Calculated properties

Calculations on InAlSb2 (P-4m2, tetragonal) (+2.4% uniaxial strain along [001], other dimensions held) with r²SCAN (remark: without LO-TO splitting) yield a maximum zone-center phonon frequency (no LO-TO splitting) of 306 cm-1.

Calculations on YSc3O6 (R3, rhombohedral) with GGA-PBE yield a mean atomic volume of 12.5 Å^3/atom.

Calculations on Si with vdW-DF2 yield a Voigt–Reuss–Hill shear modulus of 60.97 GPa, a polycrystalline Young's modulus (Hill) of 143.3 GPa, a C11 of 136.0 GPa, a C44 of 72.79 GPa and a ν (Hill average) of 0.175. In experiments on it, the shear modulus is 66.6 GPa (isotropic aggregate from single-crystal elastic data), the Young's modulus is 165 GPa, the C11 is 165.64 GPa (diamond, single crystal), the C44 is 79.6 GPa (cubic, single crystal, 298 K) and the Poisson's ratio is 0.22 (polycrystal, polysilicon).

With PBEsol+SOC, we obtain for Ni2AsSb (P-6m2, hexagonal) (at 8 GPa) an electronic density of states near the Fermi level (within about 0.2 eV) of 0.464 states/eV per atom and a mean carrier speed at the Fermi energy of 6.052 10⁵ m/s.

With PBE+D3(BJ), we obtain for TaW2MoSe8 (P-6m2, hexagonal) a ΔH_f of -0.64 eV/atom.

With rev-vdW-DF2, we obtain for MgGeO2 (P4mm, tetragonal) (at 6 GPa) a cell parameter a of 3.758 Å, a c of 10.46 Å, a crystal density of 4.348 g/cc, a mean distance to the closest neighbouring atom of 2.010 Å, a min. O–1NN distance of 1.918 Å and a maximum first-shell O–neighbour separation r_max of 2.140 Å.

Calculations on Mg3S2Se (P3m1, trigonal) with GGA-PBEsol yield a mean atomic volume of 23.7 Å^3/atom.

With r²SCAN, we obtain for W2Mo5N7 (P-6m2, hexagonal) (+1% biaxial strain in the (0001) plane) a cell parameter a of 2.894 Å, a c of 19.90 Å, a crystal density of 10.87 g/cc, a mean distance to the closest neighbouring atom of 2.179 Å, a min. N–1NN distance of 2.161 Å and a maximum first-shell N–neighbour separation r_max of 2.235 Å.

Calculations on KSe3Cl (R3m, rhombohedral) with rSCAN yield a theoretical E_g^dir of 1.146 eV.

With GGA-PBE, we obtain for a sheet of PtPdSe2S2 (-0.8% biaxial strain in its plane) a valence band maximum below the vacuum level of 5.43 eV.

With GGA-PBEsol, we obtain for Be4TeO7 (F-43m) a mean atomic volume of 9.2 Å^3/atom. As measured, it has a volume of 9.06 Å³/atom (diffraction).

With GFN1-xTB (tight binding), we obtain for Ti5NbC3N3 (P3m1, trigonal) (-2% uniaxial strain along [1-100]) a mean atomic volume of 8.9 Å^3/atom.